First-principles data

compound	symmetry	case	theory	remark	result	experiment
Sb2Se3	-	sheet	PET-OMAD-S (machine-learned potential)	without LO-TO splitting	ω_max(Γ) 211 cm^-1	-
Fe3Mn	P4/mmm, no. 123	-	DFT-PBE	-	magnetic moment 1.8 Bohr magnetons per atom	-
Cd4Hg2SeSTe4	C2	-	DFT (LDA)	-	computed electronic band gap 0.0 eV	-
TiZrS4	Pmmn, no. 59	-	DFT-PBE	-	volume 25 Å³/atom	-
InCuBr4	C2/m, no. 12	2 GPa	PBE+D3(BJ)	doubtful	directionally averaged hole effective mass (harmonic mean) 1.652 m₀	-
ZnCd4S2Se3	Imm2, no. 44	-	DFT-PBEsol	-	volume 26 Å³/atom	-
Ag5Cl4Br	C2/m, no. 12	under biaxial strain of -1.5% in the (001) plane	MACE-MPA-0 (machine-learned potential)	-	volume 23 Å³/atom	-
Zn5Se4Te	I-4m2, no. 119	shear strain of +4.5% between the [110] and [001] directions	DFT-HSE06	-	computed electronic band gap 2.0 eV	-
HfTi2C2N	P-3m1	-	TPSS	-	computed electronic band gap 0.0 eV	-
Al3Co4Si	R3, no. 146	under biaxial strain of +0.8% in the (0001) plane	DFT-PBE	-	volume 12 Å³/atom	-
Al4PBi2Sb	P3m1	-	DFT-PBE	-	lowest ω_opt(Γ) (< 0 if imaginary) 27.44 cm^-1	-
cubic Li2S	-	-	PET-OMat-S+D3(BJ) (machine-learned potential)	-	volume 14 Å³/atom	volume = 15.62 Å³/atom (diffraction)